DFT results

* Mg<sub>2</sub>Sc<sub>2</sub>Pd (#139): HSE volume 21.3 Å³/atom
* Ba<sub>2</sub>PbSrO<sub>4</sub> (#123): SevenNet-l3i5 (machine-learned potential) energy of formation -2.14 eV/atom
* CuInSn (#216): GGA-PBEsol elastic constant C44 22.16 GPa, Drude plasma energy (mean over directions) 7.846 eV, resistivity times mean free path, ρλ (mean over directions) 9.584 10⁻¹⁶ Ω m², Poisson's ratio (Hill average) 0.345, longitudinal speed of sound in a polycrystal 3.687 km/s, transverse speed of sound in a polycrystal 1.792 km/s
* Sc<sub>2</sub>GaN<sub>3</sub> (#156), cell parameters taken from In<sub>2</sub>GaN<sub>3</sub>: PET-OMAD-S (machine-learned potential) (remark: without LO-TO splitting) top optical phonon 612 cm-1
* Ag<sub>2</sub>CdGeSeTe<sub>3</sub> (#8): PET-MAD-S 1.6 (machine-learned potential) lowest optical phonon at the zone centre (negative if imaginary) 30.69 cm⁻¹
* KAgZn3SO3 (Cm): SevenNet-0 (machine-learned potential) energy of formation -1.02 eV/atom
* ordered In<sub>0.6</sub>Ga<sub>0.4</sub>As (#160), +3% equibiaxial strain in (0001), other strain components zero: r²SCAN lowest optical phonon at the zone centre (negative if imaginary) 35.47 cm⁻¹
* Hf<sub>2</sub>Sn<sub>2</sub>Te<sub>5</sub>S<sub>3</sub> (#1): PET-OMat-S (machine-learned potential) (remark: doubtful: it includes the strain energy of another functional's geometry) energy of mixing from HfSnS4 and HfSnTe4 in the C2/m structure 3.771 meV/atom
* CaLaNi<sub>2</sub>Si<sub>4</sub> (#38): r²SCAN lattice constant a 4.010 Å, lattice constant b 4.158 Å, lattice constant c 16.69 Å, density 4.880 g/cm³, mean distance to the nearest neighbour 2.513 Å, shortest distance from Si to its first shell of neighbours 2.288 Å
* Sc<sub>3</sub>AlN (#194): HSE (remark: without LO-TO splitting) top optical phonon 716 cm-1
* InAsO<sub>4</sub> (#88): SevenNet-l3i5 (machine-learned potential) (remark: without LO-TO splitting) top optical phonon 758 cm-1
* Mg7S2Se3Te2 (R3m): HSE12s computed band gap 2.26 eV
* CuAuSn (#139): DFT-LDA density of states within about 0.2 eV of the Fermi level 0.284 states/eV per atom
* InGa<sub>3</sub>P<sub>3</sub>Bi (#160): HSE computed band gap 0.00 eV
* ordered Mg<sub>0.5</sub>Hg<sub>0.5</sub>F<sub>2</sub> (#123): GGA-PBEsol volume 12.1 Å³/atom
* ordered Nb<sub>3</sub>Mo<sub>0.5</sub>W<sub>1.5</sub> (#38): r²SCAN density of states within about 0.2 eV of the Fermi level 0.800 states/eV per atom
* SrRh<sub>2</sub>B<sub>2</sub>N (#139), at 5 GPa: r²SCAN (remark: without LO-TO splitting) top optical phonon 1204 cm-1
* ScAlO<sub>3</sub> (#31): GGA-PBEsol volume 16.3 Å³/atom; vs lab value: ScAlO3 (Pnma): volume 9.30 Å³/atom (293 K, diffraction)
* Ti2VSi3 (Amm2), -0.8% biaxial strain in the (100) plane: r²SCAN (remark: without LO-TO splitting) top optical phonon 419 cm-1
* In4NAs3 (Amm2), on the lattice of In4NP3: HSE12+SOC computed band gap 0.00 eV
* SrAgIn (Imm2): HSE12s computed band gap 0.00 eV
* Ta<sub>2</sub>AuSi (#123): HSE computed band gap 0.00 eV
* TaHfSe<sub>4</sub> (#10): rVV10 density of states within about 0.4 eV of the Fermi level 0.409 states/eV per atom, highest zone-centre vibration of the computed cell 229.8 cm⁻¹
* CuNbO<sub>3</sub> (#12), biaxial ε<sub>∥</sub> = -1%, (001) plane: MACE-MPA-0+D3(BJ) (machine-learned potential) (remark: without LO-TO splitting) top optical phonon 859 cm-1
* SrGeSeO<sub>6</sub> (#149): r²SCAN+D3(BJ)-ATM (remark: without LO-TO splitting) top optical phonon 742 cm-1
* Mg<sub>3</sub>Sn<sub>3</sub>Zn<sub>2</sub>O<sub>8</sub> (#99): M05-2X computed band gap 3.92 eV
* Sn<sub>2</sub>PtSe<sub>6</sub> (#162), +1.5% equibiaxial strain in (0001), other strain components zero: r²SCAN+rVV10 (remark: without LO-TO splitting) top optical phonon 233 cm-1
* CuAg<sub>3</sub>Si<sub>2</sub>Se<sub>6</sub> (#1), at 1.5 GPa: DD-r²SCANH computed smallest direct gap 1.990 eV
* Be<sub>2</sub>ZnSSe<sub>2</sub> (#36): GGA-PBEsol (remark: without LO-TO splitting) top optical phonon 543 cm-1
* NaCaYF<sub>6</sub> (#143): PET-MAD-S 1.6 (machine-learned potential) elastic constant C44 53.52 GPa, Poisson's ratio (Hill average) 0.266, longitudinal speed of sound in a polycrystal 6.150 km/s, transverse speed of sound in a polycrystal 3.475 km/s, elastic Debye temperature 501.2 K
* zinc-blende CdS (F-43m), -1% uniaxial strain along [110]: GGA-PBEsol energy relative to the unstrained cell 0.398 meV/atom, uniaxial stress, positive in tension -0.504 GPa
* Ra<sub>2</sub>YMoO<sub>6</sub> (#225), biaxial ε<sub>∥</sub> = -1.5%, (001) plane: r²SCAN+rVV10 volume 14.7 Å³/atom